CdZn$_{2}$Te$_{3}$ (Cc), biaxially strained by -1.5% in the (001) plane / DD-RSH-CAM / computed E$_{g}$ (direct): 2.305 eV
ordered Mg$_{0.5}$Zn$_{0.5}$Te (I$\bar{4}$2d) / SG4 / computed E$_{g}$ (direct): 1.798 eV
Ba$_{3}$STe$_{2}$ (I4/mmm) / SCAN+rVV10 / computed E$_{g}$ (direct): 1.948 eV
FrLaS2 (P63/mmc) / hybrid DFT (HSE06) / computed E$_{g}$ (direct): 3.610 eV
B$_{5}$N$_{3}$PAs (Imm2), biaxially strained by +3% in the (100) plane / B3PW91 / computed E$_{g}$ (direct): 1.677 eV
AlB$_{2}$N$_{3}$ (Cmc2$_{1}$), at 8 gigapascals / AK13 / computed E$_{g}$ (direct): 5.601 eV
Sr$_{3}$PbS$_{4}$ (Pmmm) / DFT (PBEsol) / computed E$_{g}$ (direct): 2.199 eV
cadmium selenide (Fm$\bar{3}$m), under biaxial strain of +2.4% in the (110) plane, other dimensions fixed / hybrid DFT (HSE06) (remark: doubtful) / computed E$_{g}$ (direct): 1.411 eV; vs experiment: unstrained CdSe (P63mc): band gap 1.74 eV (300 K)
ordered In$_{0.25}$Ga$_{0.75}$N (P$\bar{4}$m2), uniaxial strain ε = +0.75% along [100] / hybrid DFT (HSE06) / computed E$_{g}$ (direct): 2.006 eV; vs experiment: In0.25Ga0.75N (alloy, P63mc): band gap 2.55 eV (film, 105 nm, 295 K, optical transmission)